Experiment gives Pd2HfAl (Fm-3m) a Debye temperature of 182 K (polycrystal, calorimetric, T³ term of the low-temperature heat capacity). Within rev-vdW-DF2, Heusler Pd2HfAl [Fm-3m] is found to have a longitudinal velocity of sound of 4.22 km/s, a transverse speed of sound of 1.35 km/s and a Debye temperature θD of 180 K.
In experiments on Sm2Ti2O5S2 (I4/mmm), a = 3.819, c = 22.964 Å (diffraction). Sm2Ti2O5S2 [I4/mmm] was studied in DFT (r2SCAN), where its a-axis length equals 3.819 Å and its c-axis length equals 23.131 Å.
Within DFT (r2SCAN), Na2Ga2GeS6 [Fdd2, orthorhombic] is found to have an E_form of -0.97 eV/atom.
When GdFe2 (Fd-3m) is measured, a = 7.367 Å (as prepared, not degassed, possible hydrogen contamination). C15 GdFe2 was studied in vdW-DF3-opt2, where its a-axis length equals 7.203 Å.
As measured, YbSe (Fm-3m) has a = 5.66 Å (diffraction). Within revPBE, NaCl-type ytterbium monoselenide is found to have an a-axis length of 5.929 Å.
Within r2SCANh, MgFe2O4 [Imma] (remark: in the model cell's axes, which needn't be the real crystal's) is found to have an elastic stiffness constant C11 of 318 GPa, an elastic stiffness constant C12 of 109 GPa, an elastic stiffness constant C13 of 141 GPa, an elastic stiffness constant C33 of 279 GPa, an elastic stiffness constant C44 of 103 GPa and an elastic stiffness constant C66 of 65.3 GPa.
When K4Si23 (Pm-3n) is measured, the Debye temperature is 577 K (type-I clathrate). type-I clathrate K4Si23 was studied in DFT-PBEsol, where its longitudinal velocity of sound equals 7.78 km/s, its transverse speed of sound equals 4.66 km/s and its Debye temperature θD equals 565 K.
Experiment gives CaZrO3 (Pnma) a = 5.761, b = 8.021, c = 5.594 Å (on the paper's own axes). Within r2SCANh, orthorhombic calcium zirconate is found to have an a-axis length of 5.759 Å, a lattice parameter b of 7.999 Å and a c-axis length of 5.571 Å.
In the lab, V5Si3 (I4/mcm) shows a = 9.429, c = 4.757 Å. D8m pentavanadium trisilicide was studied in DFT-PBE, where its c-axis length equals 4.729 Å.
Within DFT-PBEsol, kagome Fe3Sn2 [R-3m] is found to have a volume per atom of 15.4 Å^3/atom.
In experiments on Fe3O4 (Fd-3m), the highest zone-centre phonon is 668 cm⁻¹ (cubic inverse spinel, single crystal, Raman spectroscopy). Within optB86b-vdW, magnetite (Fe3O4) [Fd-3m] (remark: without LO-TO splitting) is found to have a highest-frequency Γ mode without LO–TO splitting of 618 cm^-1.
When BiSI (Pnma) is measured, a = 8.513, b = 4.176, c = 10.262 Å (powder X-ray diffraction, on the paper's own axes). Within r2SCANh, demicheleite-(I) (BiSI) [Pnma] is found to have an a-axis length of 8.771 Å, a lattice parameter b of 4.190 Å and a c-axis length of 10.655 Å.
When Ru3Sn7 (Im-3m) is measured, a = 9.35 Å (D8f). Ru3Sn7 [Im-3m, cubic] was studied in DFT (r2SCAN), where its a-axis length equals 9.405 Å.
spinel ZnCr2Se4 was studied in BEEF-vdW, where its E_form equals -0.62 eV/atom.
CsNbB2O6 [Pmn21, orthorhombic] was studied in revPBE+D3, where its E_form equals -2.41 eV/atom.
In experiments on LuPtBi (F-43m), a = 6.586 Å (295 K, powder X-ray diffraction refinement). half-Heusler LuPtBi [F-43m] was studied in revPBE+D3, where its a-axis length equals 6.566 Å.
Ba2BiInSe5 [Cmc21] was studied in HSEsol, where its calculated lowest direct bandgap equals 2.09 eV.
As measured, FeBO3 (R-3c) has a volume of 8.95 Å³/atom (diffraction). calcite-type iron borate was studied in DFT-PBE, where its volume per atom equals 9.2 Å^3/atom.
filled skutterudite LaRu4Sb12 was studied in DFT-PBE, where its volume per atom equals 24.4 Å^3/atom.
Within DFT (r2SCAN), Nb2AlC MAX phase [P63/mmc, hexagonal] is found to have a volume per atom of 14.6 Å^3/atom.
When Cu (Fm-3m) is measured, the bulk modulus is 137.1 GPa (300 K, ultrasonic pulse-echo). Within hybrid DFT (HSE06), copper is found to have a bulk elastic modulus of 128 GPa.
Experimentally, In4Te3 (Pnnm) has a band gap of 0.48 eV. In4Te3 [Pnnm] was studied in r2SCAN, corrected for spin-orbit coupling, where its calculated band gap equals 0.34 eV.
Experimentally, CeN (Fm-3m) has a volume of 15.73 Å³/atom (diffraction). cerium nitride [Fm-3m, cubic] was studied in BLYP, where its volume per atom equals 17.0 Å^3/atom.
Within DFT (r2SCAN), BiVO2(SeO3)2 [P21/c] is found to have an energy of cohesion of 4.30 eV/atom.